First-principles data

Formula; Space group; Case; Method; Remark; Result; observed
In4GaP4As; No. 44; (100) surface plane, slab thickness = 6.2 Å; HSEsol; -; calculated electronic band gap 0.93 eV; -
antiperovskite Cr3NAs; -; (100) surface plane, slab thickness = 7.9 Å; PBEsol; doubtful; calculated electronic band gap 0.00 eV; -
La4Bi2AsTe; No. 10; -; optB88-vdW; -; density of states within about 0.4 eV of the Fermi energy 0.367 states/eV per atom; -
ZnAlAsS; No. 160; (11-20) surface plane, slab thickness = 5.9 Å; LDA; -; ionization potential 5.59 eV; -
cobalt gallium tin germanide Co3Ga2SnGe; No. 15; -; r2SCAN; -; "average distance d_avg from Ge to the 12 nearest atoms 2.700 Å; average distance d_avg from Sn to the 12 nearest atoms 2.743 Å"; -
Ca2PdAu; Fm-3m; (110) surface, 7.5 Å film; BEEF-vdW; doubtful; density of states within about 0.2 eV of the Fermi energy 0.450 states/eV per atom; -
BaCuZn2; R-3m; (11-20) surface, 4.3 Å film; HSE06; doubtful: it includes the strain energy of another functional's geometry; surface energy γ 0.67 J m-2; -
Y3Sc4AlN8; P2; neutral Sc vacancy (site 1 of 4), 32-atom cell; r2SCAN; -; "average displacement of first-nearest-neighbor atoms away from the defect site 0.144 Å; largest displacement magnitude among host-lattice atoms 0.197 Å"; -
CsLiSeO4; F-43m; -; HSE06; -; heat of formation -1.47 eV atom⁻¹; -
intermetallic GaAl5; No. 164; Pb incorporated on the Ga sublattice (PbGa), 1 out of 4; r2SCAN; -; substitution energy E_sub 1.48 eV; -
Mg2Ni3Si; R-3m; -; OFR2; -; density of states within about 0.4 eV of the Fermi energy 0.444 states/eV per atom; -
SrBi2O4; R-3m; sheet, 2 layers; LAK; -; calculated electronic band gap 2.71 eV; -
Mo6Cr7; R-3m; (10-11) surface, 4.1 Å film; mBEEF; doubtful; calculated electronic band gap 0.00 eV; -
titanium gold arsenide Ti6AuAs2; No. 189; (10-10) surface plane, slab thickness = 6.1 Å; r²SCAN+D3(BJ)-ATM+SOC; -; vacuum work function 4.02 eV; -
zirconium titanium nitride Zr2TiN; No. 71; (100) surface plane, slab thickness = 4.9 Å; LDA; doubtful: it includes the strain energy of another functional's geometry; surface energy γ 2.43 J m-2; -
copper titanium antimonide CuTi2Sb3; No. 115; As incorporated on the Sb sublattice (AsSb) (5-fold site), 1 out of 12; PBEsol; -; density of states within about 0.4 eV of the Fermi energy 0.693 states/eV per atom; -
SrPd2Al; R-3m; -; r2SCAN; -; "lattice parameter a 4.359 Å; unit-cell edge length c 16.13 Å; density ρ 6.147 g cm⁻³; average distance from each atom to its closest neighbor 2.732 Å; separation of the closest pair of atoms 2.571 Å"; -
K2NiF4-type Ba2ZrO4; -; (100) surface plane, slab thickness = 10.4 Å; WC; -; EA 0.45 eV; -
In4NP3; No. 160; Pb incorporated on the In sublattice (PbIn) (site 6 of 8), 4.17% Pb doping; r2SCAN; -; "lattice parameter a 4.030 Å; unit-cell edge length c 79.39 Å; average distance from the dopant site to its nearest neighbor 2.212 Å; relative change in mean atomic volume 0.753 %"; -
NaMnSi2O6; C2/c; neutral Na vacancy, 40-atom cell; HLE16; -; "M_tot per cell 15 μ_B; max. atomic spin moment m_s 4.086 μ_B"; -
intermetallic HfCrRuAl; No. 216; (110) surface plane, slab thickness = 19.8 Å; AM05; -; calculated electronic band gap 0.00 eV; -
Al2O3; Pbcn; Br substituting for O (site 1 of 2), 1 in 24; DSH; doubtful: a hybrid seldom loses a moment, so this one has probably kept a false state from its start; "calculated max. energy gap near E_F 5.101 eV; calculated electronic gap between occupied and empty levels 0.000 eV; M_tot per cell 0.000 μ_B; max. atomic spin moment m_s 0.000 μ_B"; undoped Al2O3 (α, R-3c): band gap = 8.7 eV (single crystal)
sodium beryllium phosphide NaBeP; No. 129; (100) surface plane, slab thickness = 13.1 Å; HSE06; -; EA 2.04 eV; -
pyroxene-type BiGaO3; -; -; r2SCAN; -; "lattice parameter a 5.444 Å; cell length b 5.155 Å; unit-cell edge length c 9.965 Å; density ρ 7.760 g cm⁻³; average distance from each atom to its closest neighbor 1.923 Å; average distance d_avg from Ga to the 4 nearest atoms 1.864 Å"; a = 5.416, b = 5.133, c = 9.937 Å (time-of-flight neutron powder diffraction, on the paper's own axes)